First-principles data

According to HSE06, BeCd₃S₄ (space group P4̄3m) (biaxially strained by +0.5% in the (001) plane) has a theoretical band gap of 2.76 eV. According to ωB97X, GaAl₂N₃ (space group I4/mmm) (-2.4% (001) biaxial strain, out-of-plane dimension fixed) has a theoretical band gap of 9.35 eV. In experiments on GaAl2N3 (alloy, P63mc), the band gap is 4.87 eV (film, optical transmittance and reflectance). At the PBEsol level, Sc2MnAgC (space group P4/mmm) (+1.5% uniaxial strain along [001], other dimensions held) shows a theoretical band gap of 0.00 eV. According to vdW-DF-cx, Ba₂SrPbS₄ (space group P2/m) has a theoretical band gap of 2.31 eV.